Simulation summary

CaTi$_{2}$O$_{5}$ [Cmcm] by r2SCAN → V/N 11.7 Å^3/atom
Mn2VO5 [Pnma], gap: HSE06, wavelength: 193, period: 100, width: 30, height: 150 by r2SCAN with the gap of HSE06, with independent particles → film RI at 193 nm 2.21, imaginary refractive index k of the film at 193 nm 1.04
Ba$_{3}$Ti$_{2}$O$_{7}$ [Fmm2] by r2SCAN → bulk modulus B$_{0}$ 101 GPa
ordered Cs$_{0.6}$Na$_{0.4}$Cl [Immm] by HSE06, with r2SCAN's spin-orbit correction → computed bandgap of the photodiode absorber 6.00 eV
MnPd7 [Fm-3m], (110) surface by r2SCAN → E$_{surf}$ 1.78 J/m2
YInO$_{3}$ [R$\bar{3}$] by r2SCAN → V/N 13.7 Å^3/atom [observed: YInO3 (P63cm): volume 13.86 Å³/atom (diffraction)]
MgHgTe2 [I-42d], temperature: 300 by Boltzmann equation in the hybrid HSE06 → orientation-averaged phonon thermal conductivity at 300 K calculated with the HSE06 hybrid functional 1.17 W/m·K, κ$_{L}$ along the lowest-κ direction at 300 K (HSE06, BTE) 1.15 W/m·K, κ$_{L}$,max/κ$_{L}$,min at 300 K (HSE06, BTE) 1.04, phonon ⟨Γ/ω⟩ at 300 K (HSE06, BTE) 3.11 %, coherence fraction κ$_{C}$/κ$_{L}$ at 300 K (HSE06, BTE) 5.97 %
ReO3-type CaZrF$_{6}$ by r2SCAN → V/N 19.4 Å^3/atom
pyrite-type OsSe$_{2}$ by r2SCAN → rigidity modulus 118 GPa, elastic modulus 289 GPa
Sr$_{3}$AlO [Pm$\bar{3}$m] by r2SCAN → largest atomic magnetic moment 0.29 μB, magnetization 0.00 T, unsigned degree of spin polarisation at E$_{F}$ 0.00 %, energy of the lowest non-ferromagnetic order relative to the ferromagnetic state -11 meV per magnetic atom
Ag2CrO2 [P-3m1] by Boltzmann equation in r2SCAN+U (remark: without scattering by electrons or spins; metallic, and in good metals electrons carry most of the heat; the lattice part leaves out scattering by electrons, so may be too high) → ratio of κ$_{ph}$ along the most conductive direction to that along the least conductive (300 K, Boltzmann equation, r²SCAN+U) 5.80, lattice thermal conductivity along the least conductive direction at 300 K (BTE, r2SCAN+U) 3.70 W/m·K, average lattice thermal conductivity at 300 K (r2SCAN+U) 15.51 W/m·K
ordered Al$_{2}$CSe$_{0.5}$S$_{0.5}$ [P3m1] by G₀W₀@r2SCAN, before the exciton → computed E$_{g}$ (G0W0, no excitonic correction) 3.82 eV
Li$_{7}$Mg$_{2}$ [P$\bar{3}$m1] by r2SCAN → rigidity modulus 6 GPa, elastic modulus 16 GPa
Ho3Cu6Sn5 [Immm] by r2SCAN → rigidity modulus 52 GPa, elastic modulus 133 GPa
Sr$_{3}$GeO [Pnma] by PBE0 → total magnetic moment per atom 0.00 μ_B/atom
(170)-oriented CaRhSn$_{2}$ surface [Cmcm] by r2SCAN → E$_{surf}$ 0.82 J/m2